First-principles data

formula, symmetry, case, lab value, method, remark, result
F₆NiSn₂, "P3̄, No. 147", ↑↓↑↓ spin stacking of (101̄1) planes, -, B3LYP, -, calculated band gap 4.84 eV
PbZnS2O8, P-3, -, -, r2SCAN meta-GGA, -, ΔH_f -1.61 eV per atom
Ag2Cd3Sn, C2/m, -, -, r2SCAN meta-GGA, -, ΔH_f 0.05 eV per atom
AlGaV₄, "Cmmm, No. 65", -, -, DFT (PBEsol), -, ΔH_f -0.20 eV per atom
BaSr2Cu4, Immm, -, -, HISS, -, DOS near E_F (about ±0.2 eV) 0.420 states/eV per atom
Hg₃S₅Zn₂, "R3m, No. 160", -, -, Stillinger-Weber (force field), -, bulk modulus 83 GPa
CoNi₃, "P6̄m2, No. 187", -, "CoNi3 (Fm-3m): ordered moment 1.9 μB (for Co, neutron diffraction)", HSE06 hybrid DFT, -, degree of spin polarisation around E_F -56.77 %; maximum site-projected spin moment 2.145 Bohr magnetons
GeIr, "Pnma, No. 62", -, formation enthalpy -66.21 kJ/mol (direct synthesis calorimetry), vdW-DF-cx, doubtful: it includes the strain energy of another functional's geometry, ΔH_f -0.22 eV per atom